Ca4TeO3 in Pm-3m by SOGGA → mean electronic relative permittivity 5.181, long-wavelength refractive index (mean over directions) 2.276, birefringence (extraordinary less ordinary index) 0.000
SrMg5As4 in P-3m1 by DFT-PBEsol (remark: doubtful) → mean electronic relative permittivity 9.951, long-wavelength refractive index (mean over directions) 3.155
NaCdGaTe3 in Cm by DFT (r2SCAN) (remark: doubtful) → mean electronic relative permittivity 6.628, long-wavelength refractive index (mean over directions) 2.574
R-Nb2O5 in C2/m, -3% uniaxial strain along [001] by r²SCAN+D3(BJ)-ATM → mean electronic relative permittivity 5.132, long-wavelength refractive index (mean over directions) 2.265; vs observed: unstrained Nb2O5 (B, C2/c): refractive index 2.64 (at 632.8 nm)
Cd₄S₃Se in P4̄m2, tetragonal by AM05 (remark: doubtful) → mean electronic relative permittivity 6.794, long-wavelength refractive index (mean over directions) 2.607; vs observed: CdSe0.25S0.75 (alloy, P63mc): refractive index 2.32 (film, transmission)
K₄SeSO₆ in P3m1, trigonal by DFT (LDA) → mean electronic relative permittivity 2.603, long-wavelength refractive index (mean over directions) 1.613, birefringence (extraordinary less ordinary index) -0.042
PbTe in P2₁/m, monoclinic, pressure: 1.5 GPa by DFT-PBEsol (remark: doubtful) → mean electronic relative permittivity 32.27, long-wavelength refractive index (mean over directions) 5.681; vs observed: PbTe (Fm-3m) at ambient pressure: refractive index 5.48 (at 18520 nm); PbTe (cubic, Fm-3m) at ambient pressure: electronic permittivity 33
Li₂Ba₂SbAs in P6̄m2, hexagonal by DFT-PBEsol (remark: doubtful) → mean electronic relative permittivity 10.39, mean lattice thermal conductivity at 300 K 1.820 W/(m K), lattice thermal conductivity across the c axis at 300 K 1.876 W/(m K), lattice thermal conductivity along the c axis at 300 K 1.708 W/(m K), mean lattice thermal conductivity at 300 K with a single isotope of each element 1.844 W/(m K), long-wavelength refractive index (mean over directions) 3.224
SrCa₃Te₂S₂ in Cmmm, orthorhombic, biaxially strained by -1.5% in the (001) plane by AK13 → mean electronic relative permittivity 4.673, long-wavelength refractive index (mean over directions) 2.162
SrHfF6 in Fm-3m, started as R-3 by DFT (LDA) → mean electronic relative permittivity 1.887, long-wavelength refractive index (mean over directions) 1.374, birefringence (extraordinary less ordinary index) 0.000
ZnHgTi2O6 in R3 by r²SCAN+D3(BJ) → mean electronic relative permittivity 5.829, long-wavelength refractive index (mean over directions) 2.414, birefringence (extraordinary less ordinary index) -0.195
Ba₂TaNbO₇ in Cm, monoclinic by DFT-PBEsol → mean electronic relative permittivity 3.281, long-wavelength refractive index (mean over directions) 1.811
Zn₂Sn₂S₃Se in Cm, monoclinic by DFT-PBEsol → mean electronic relative permittivity 11.60, long-wavelength refractive index (mean over directions) 3.406
SrIn₂Se₄ in I422, tetragonal by DFT-PBEsol → mean electronic relative permittivity 7.370, long-wavelength refractive index (mean over directions) 2.715, birefringence (extraordinary less ordinary index) 0.439
Cd3Zn3S2Se4 in P3m1 by DFT-PBEsol (remark: doubtful) → mean electronic relative permittivity 7.180, long-wavelength refractive index (mean over directions) 2.680
Ba4Si3GeO12 in P1 by DFT-PBEsol → mean electronic relative permittivity 3.132, long-wavelength refractive index (mean over directions) 1.770